HSE06 run on AgGaSTe [I2₁2₁2₁, no. 24] finished: density = 5.375 g/cm³, mean distance to the nearest neighbour = 2.473 Å, lattice constant a = 5.919 Å, lattice constant b = 6.290 Å, lattice constant c = 11.19 Å, mean distance from S to its 4 nearest neighbours = 2.484 Å
r2SCAN run on tantalum titanium vanadium carbide Ta₃TiV₂C₆ [P4mm, no. 99] finished: density of states within about 0.4 eV of the Fermi level = 0.434 states/eV per atom
SCAN run on Ga₂Se₂Te [R3̄m, no. 166], +1% biaxial strain parallel to (0001), zero out-of-plane strain finished: density of states within about 0.2 eV of the Fermi level = 0.276 states/eV per atom
MACE-MPA-0 (machine-learned potential) run on potassium yttrium oxide KYO₂ [P6₃/mmc, no. 194] finished: formation energy = -2.87 eV per atom
mBEEF run on IrSn₂ intermetallic [Fm3̄m, no. 225] finished: volume = 21.0 Å³ per atom; vs expt.: volume 21.22 Å³/atom (diffraction)
HSE06 run on BaMgAg2 [R-3m] finished: lowest optical phonon at the zone centre (negative if imaginary) = 61.64 cm⁻¹
PET-MAD-S 1.6+D3(BJ) (machine-learned potential) run on Bi₄Sb₂Se₃ [P3̄m1, no. 164] finished: elastic constant C44 = 30.92 GPa, Poisson's ratio (Hill average) = 0.292
MACE-MPA-0 (machine-learned potential) run on magnesium copper oxide MgCuO₂ [P4/mmm, no. 123] (remark: without LO-TO splitting) finished: highest zone-center phonon = 684 cm⁻¹
PET-OMAD-S+D3(BJ) (machine-learned potential) run on MgHgZn2Se4 [P-4m2] finished: formation energy = -0.61 eV per atom
MACE-MPA-0 (machine-learned potential) run on strontium hafnium zirconium oxide Sr₂Hf₂ZrO₈ [C2/m, no. 12] finished: formation energy = -3.50 eV per atom
r2SCAN run on Zr3MoN4 [Pmm2] finished: electron-phonon coupling constant λ = 0.641, electrons' mean free path at 300 K = 2.965 nm
PBEsol run on ScAuAg intermetallic [I4mm, no. 107] finished: bulk modulus = 121 GPa
GFN1-xTB (tight binding) run on In7N2P4As [R3m], -2.25% uniaxial strain along [11-20], other dimensions held finished: energy relative to the unstrained cell = 3.661 meV/atom, uniaxial stress, positive in tension = -2.151 GPa
PET-MAD-S 1.6 (machine-learned potential) run on Ga₂S₃ (gallium sesquisulfide) [Cm, no. 8] finished: formation energy = -0.84 eV per atom; vs expt.: Ga2S3 (Cc): formation enthalpy -122.8 kcal/mol, or -1.065 eV/atom (298 K)
MACE-MPA-0 (machine-learned potential) run on BaIr2Ni [R-3m] finished: lowest optical phonon at the zone centre (negative if imaginary) = -28.09 cm⁻¹
PBEsol run on niobium titanium carbide NbTi₅C₆ [P3̄m1, no. 164] finished: bulk modulus = 276 GPa